With r2SCAN, we obtain for Sn2CoLa2 (C2/m) a volume of 27.5 Å^3/atom.
With r2SCAN+rVV10, we obtain for CrCuSrTe3 (P21/m) a volume of 26.5 Å^3/atom.
With r2SCAN, we obtain for AlZnSr6 (I4/mmm) a volume of 42.7 Å^3/atom.
With r2SCAN, we obtain for Fe2Nb2Ta3 (I4/mmm) a volume of 15.9 Å^3/atom.
With r2SCAN+U, we obtain for NpAlLaO6 (P-31c) a volume of 13.9 Å^3/atom.
With r2SCAN+rVV10, we obtain for Sn2BaTl2Se4 (C2/m) a volume of 31.2 Å^3/atom.
Calculations on Ni4Ca3Ge4 (Immm) with r2SCAN yield a volume of 18.1 Å^3/atom.
Measurements on TlAgV2O6 (C2/c) find a volume of 15.63 Å³/atom (diffraction). Calculations on TlAgV2O6 (C2/c) with r2SCAN yield a volume of 15.5 Å^3/atom.
Calculations on CsMgTiF6 (Imma) with r2SCAN+U yield a volume of 15.7 Å^3/atom.
Calculations on Ag4Pt5 (I4/mmm) with r2SCAN yield a volume of 16.0 Å^3/atom.
Calculations on FeCo3O8 (Cc) with r2SCAN+U yield a volume of 9.8 Å^3/atom.
Calculations on GaAuAg6 (P4/mmm) with r2SCAN yield a volume of 17.1 Å^3/atom.
Measurements on ThGa (Pnma) find a volume of 25.58 Å³/atom (diffraction). Calculations on ThGa (Pnma) with r2SCAN yield a volume of 25.8 Å^3/atom.
With r2SCAN, we obtain for MgPrSi2 (I41/amd) a volume of 21.1 Å^3/atom.
Calculations on TlCu2AlTe4 (I-42m) with r2SCAN+rVV10 yield a volume of 28.9 Å^3/atom.
Calculations on PtCaAs2 (P2/m) with r2SCAN yield a volume of 21.8 Å^3/atom.
Calculations on Sr6Sn2Ge (P-62m) with r2SCAN yield a volume of 36.9 Å^3/atom.
Calculations on BaSrLa2Se4 (P2/m) with r2SCAN+rVV10 yield a volume of 30.3 Å^3/atom.
With r2SCAN, we obtain for barium iodate (C2/c) a volume of 18.7 Å^3/atom.
With r2SCAN, we obtain for V3Ge5 (Pnna) a volume of 15.6 Å^3/atom.
With r2SCAN+rVV10, we obtain for AcTl2SbTe4 (P2/m) a volume of 36.8 Å^3/atom.
Calculations on VZnO3 (P-1) with r2SCAN+U yield a volume of 13.7 Å^3/atom.
Calculations on TiRb3Cl6 (C2/c) with r2SCAN+U+rVV10 yield a volume of 28.8 Å^3/atom.
Calculations on KCsPo2 (P-6m2) with r2SCAN+rVV10 yield a volume of 50.9 Å^3/atom.